Task: estimate the MS-PBEl result for Ga2PBi in P3m1.
Answer: atomic volume 26.1 A^3/atom

Task: estimate the DFT-r2SCAN result for In4GaAs4Sb in I-4m2 (+1.5% biaxial strain in the (001) plane).
Answer: atomic volume 29.0 A^3/atom

Task: estimate the MACE-MPA-0 (machine-learned potential) result for SnGe2SeS2 in Cm.
Answer: atomic volume 23.3 A^3/atom

Task: estimate the DFT-r2SCAN result for LiSb3O4Cl2 in Amm2 ((100) plane strained biaxially by +3%).
Answer: atomic volume 17.4 A^3/atom

Q: What does r2SCAN+SOC give for ordered CdSe0.6Te0.4 in R3m?
A: The atomic volume is 31.3 A^3/atom.

In the lab, unstrained Pt3In (Pm-3m) shows a volume of 15.86 Å³/atom (diffraction).
Q: What does PET-OMAD-S (machine-learned potential) give for L12 Pt3In in Pm-3m (+2.25% uniaxial strain along [111])?
A: The atomic volume is 16.0 A^3/atom.

Task: estimate the r2SCAN+rVV10 result for Au2AgIn in I-4m2.
Answer: atomic volume 18.0 A^3/atom

Q: What does SCAN give for Hf2TiCN2 in I4/mmm?
A: The atomic volume is 11.1 A^3/atom.